DFT results

Formula  Space group  System  Functional  Remark  Result  expt.
Y₂AsTe  R3m, no. 160  -  SevenNet-0 (machine-learned potential)  -  lowest Γ-point phonon frequency excluding acoustic modes (imaginary reported as negative) 92.28 cm^-1  -
9R-barium ruthenium trioxide  -  -  HISS  -  computed band-gap energy 0.0 eV  -
InSb₃SSe₅  Cm, no. 8  -  HISS+SOC  -  computed band-gap energy 1.0 eV  -
VNi₅  C2/m, no. 12  -  r2SCAN+rVV10  -  computed band-gap energy 0.0 eV  -
In₂SnSe  I4̄2d, no. 122  -  PET-OMAD-S (machine-learned potential)  -  formation energy per atom -0.2 eV/atom  -
RhNiAg4  Pmmm  -  SevenNet-0 (machine-learned potential)  -  cell volume per atom 16 Å³/atom  -
Rb₂ZrCl₄Br₂  I4/mmm, no. 139  on the lattice of Rb2TiCl4Br2  RS-DDH  -  computed smallest valence-to-conduction band gap at the same k-point 5.480 eV  unstrained Rb2ZrCl4Br2 (alloy, Fm-3m): optical gap 3.78 eV (optical band gap)
B₃N₂P  I4̄m2, no. 119  +4.5% uniaxial strain along [100]  DFT (LDA)  -  computed band-gap energy 1.0 eV  -
HgZrPd  P4/nmm, no. 129  -  optB88-vdW  -  DOS within ~0.2 eV of E_F 0.514 states/eV per atom  -
Cu₂ZnI₄  I4̄2m, no. 121  -  GFN1-xTB (tight binding)  -  bulk elastic modulus 20 GPa  -
SnSi₇  Cm, no. 8  -0.8% biaxial strain in the (001) plane  GFN1-xTB (tight binding)  without LO-TO splitting  maximum zone-center phonon frequency (no LO-TO splitting) 477 cm^-1  -
Zr₃Ge  Pm3̄m, no. 221  -  mBEEF  -  DOS within ~0.2 eV of E_F 1.019 states/eV per atom; average electron speed at the Fermi level 3.756 10⁵ m/s  -
Nb₄Rh₄Sn₃Sb  P4̄3m, no. 215  on the lattice of Nb4Rh4Bi3Sb  MACE-MPA-0 (machine-learned potential)  without LO-TO splitting  maximum zone-center phonon frequency (no LO-TO splitting) 189 cm^-1  -
MoAl₂Cu  Pmmm, no. 47  -  DFT-HSE06  -  formation energy per atom -0.1 eV/atom  -
InGe₂Te₃  P3̄m1, no. 164  -  DFT-HSE06  -  computed band-gap energy 0.0 eV  -
CaYRh₄  F4̄3m, no. 216  -  DFT (LDA)  -  cell volume per atom 17 Å³/atom  -
Ba₃Mg₂Cu₂P₄  P3̄m1, no. 164  -  DFT-r2SCAN  -  cell volume per atom 24 Å³/atom  -
BiGaO₃  Pcca, no. 54  -1.2% uniaxial strain along [001]  DFT-r2SCAN  without LO-TO splitting  maximum zone-center phonon frequency (no LO-TO splitting) 739 cm^-1  -
Co2Ga2Ge  P-3m1  -  DFT (LDA)  -  cell volume per atom 13 Å³/atom  -
Ti₃Ni₂PdGe₃  Amm2, no. 38  -  DFT-PBEsol  -  DOS within ~0.4 eV of E_F 0.686 states/eV per atom; Hill shear modulus 81.81 GPa; polycrystalline Young's modulus (Hill) 212.0 GPa; highest Γ-point phonon frequency of the simulation cell 300.0 cm^-1; excess enthalpy over a mechanical mixture of P6̄2m TiPdGe and P6̄2m TiNiGe 3.762 meV atom⁻¹; VRH Poisson's ratio 0.296  -
BaTaNbO₆  Cm, no. 8  -  evGW0@r2SCAN  -  computed smallest valence-to-conduction band gap at the same k-point 6.104 eV  -
La₂Pt  I4/mcm, no. 140  -  DFT-HSE06  -  lowest Γ-point phonon frequency excluding acoustic modes (imaginary reported as negative) 27.12 cm^-1  -
LiO (dilithium peroxide)  C2/m, no. 12  at 1.5 GPa  DFT-HSE06  -  computed band-gap energy 5.0 eV  LiO (P63/mmc) at ambient pressure: optical gap 3.0 eV (powder, 295 K, UV/Vis diffuse reflectance)
Zn6Se2TeS3  P1  -  PET-MAD-S 1.6 (machine-learned potential)  -  formation energy per atom -0.9 eV/atom  -